Calculated properties

[DFT-LDA] ordered Al0.5In0.5N (Cm): electron band mass = 0.17 mₑ
[MACE-MPA-0 (machine-learned potential)] ordered In0.5Ga0.5AlSe3 (Cm): bulk modulus = 23 GPa
[DFT (r2SCAN)] PtSSe, 2D sheet (remark: doubtful): VBM depth below vacuum = 6.62 eV
[DFT (r2SCAN)] Rb2FBr (P4/mbm), +1% strain along the [100] axis, no transverse cell relaxation (remark: doubtful): reciprocal of the direction-averaged inverse hole effective mass = 1.095 mₑ
[DFT (r2SCAN)] Li2NiMn3O8 (R-3m), -1% equibiaxial strain in (0001) (remark: not the ground state): net magnetic moment μ = 0.79 μ_B/atom; vs measured: unstrained LiNi0.5Mn1.5O4 (alloy, spinel): saturation moment per atom 0.469 μB (4.2 K)
[DFT (PBEsol)] ordered InAs0.5P0.5 (P-4m2) (remark: without LO-TO splitting): ω_max(Γ) = 296 cm^-1
[DFT (PBEsol)] Co3Ni3Sb2 (P4mm): average DOS within approximately ±0.2 eV of the Fermi level = 0.763 states/eV per atom, spin polarization ratio near the Fermi energy = -21.28 %, maximum site-projected spin moment = 0.592 Bohr magnetons
[PET-OMAD-S (machine-learned potential)] alpha-Ga2O3 (R-3c), -2% uniaxial strain along [0001]: energy relative to the unstrained structure = 3.156 meV per atom, σ_uniaxial (tensile > 0) = -5.269 GPa
[DFT (PBE)] Ga4AlP5 (Cm), -1% biaxial strain in the (001) plane (remark: doubtful): electron band mass = 0.33 mₑ
[DFT (PBEsol)] face-centered cubic Au: bulk modulus = 173 GPa; vs measured: bulk modulus 166 GPa (fcc)
[DFT (PBE)] ordered Mg0.25Cd0.75O (P3m1): G_VRH = 22.44 GPa, Young's modulus E in the Hill approximation = 62.42 GPa, elastic stiffness c11 = 121.5 GPa, elastic stiffness c12 = 76.77 GPa, elastic stiffness c13 = 80.44 GPa
[TPSS] breithauptite (NiSb), initialized in the P63/mmc phase: calculated E_gap = 0.00 eV
[EAM (force field)] Co3PtNi3 (R3m): atomic volume = 11.5 Å3/atom
[DFT (r2SCAN)] α-NiS (P63/mmc), +2.4% biaxial strain in the (11-20) plane (remark: doubtful): average Fermi velocity = 3.434 10⁵ m/s
[DFT (r2SCAN)] K2AgAlCl6 (Fm-3m): G_VRH = 12.29 GPa, Young's modulus E in the Hill approximation = 32.88 GPa, elastic stiffness c11 = 56.19 GPa, elastic stiffness c12 = 22.64 GPa, elastic stiffness c44 = 9.96 GPa
[DFT-LDA] NbSbI (P3m1): atomic volume = 25.5 Å3/atom
[DFT (PBE)] BaSrOSe (P4/mmm): unit-cell edge length a = 4.178 Å, lattice constant c = 6.312 Å, volumetric mass density = 4.822 g cm⁻³, mean NN distance = 2.954 Å, smallest first-neighbour distance of oxygen = 2.954 Å, largest O–ligand distance in the first coordination shell = 3.156 Å
[DFT (r2SCAN)] MoPAs (Cmc21), +3.6% uniaxial strain parallel to [100]: largest P–ligand distance in the first coordination shell = 2.508 Å, mean transverse normal strain = -0.838 %
[PET-OMat-S (machine-learned potential)] Al8C3Sn3 (C2/m): enthalpy of formation = 0.22 eV per atom
[LDA+SOC] WTaTe4 (P-6m2): average DOS within approximately ±0.2 eV of the Fermi level = 0.508 states/eV per atom
[rev-vdW-DF2] ordered W0.5Mo0.5SeTe (P-6m2) (remark: without LO-TO splitting): ω_max(Γ) = 289 cm^-1
[DFT (r2SCAN)] Sr2NbRuO6 (I4/m): net magnetic moment μ = 0.10 μ_B/atom
[DFT (PBEsol)] AgCu2Au (P3m1), +2.4% equibiaxial strain in (10-10): atomic volume = 14.7 Å3/atom
[GFN1-xTB (tight binding)] Pb4SnSe5 (I4/mmm), +2.4% biaxial strain in the (001) plane: atomic volume = 26.4 Å3/atom
[PET-MAD-S 1.6 (machine-learned potential)] ordered Sn0.5Si0.5C (P3m1), -3% uniaxial strain parallel to [1-100]: energy relative to the unstrained structure = 11.55 meV per atom, σ_uniaxial (tensile > 0) = -9.368 GPa
[MACE-MPA-0 (machine-learned potential)] ordered SrZr0.5Ti0.5O3 (Pmm2): atomic volume = 13.6 Å3/atom
[GFN1-xTB (tight binding)] GeSi3 (Pmn21), +1.5% biaxial strain in the (010) plane (remark: without LO-TO splitting): ω_max(Γ) = 423 cm^-1; vs measured: Si0.75Ge0.25 (diamond-type random alloy, Fd-3m): highest zone-centre phonon 502 cm⁻¹ (film, 300 K, Raman scattering)
[r2SCAN+rVV10] Al2GaBAs4 (P-42m), -1.2% equibiaxial strain in (001): reciprocal of the direction-averaged inverse hole effective mass = 0.405 mₑ
[SevenNet-l3i5 (machine-learned potential)] Hg2Zn4Se3Te3 (P3m1): elastic stiffness c44 = 13.61 GPa, ν (Hill average) = 0.339, vL (polycrystal) = 3.192 km s⁻¹, polycrystalline transverse sound velocity = 1.576 km s⁻¹, Debye temperature ΘD from the average sound velocity = 171.7 K
[MACE-MPA-0 (machine-learned potential)] La3Mg (Pm-3m): enthalpy of formation = -0.02 eV per atom
[PBE+D3] ordered Cd0.5Zn0.5Te (P-4m2): atomic volume = 31.5 Å3/atom
[DFT-LDA] WPI (P-6m2) (remark: doubtful: it includes the strain energy of another functional's geometry): enthalpy of formation = 0.14 eV per atom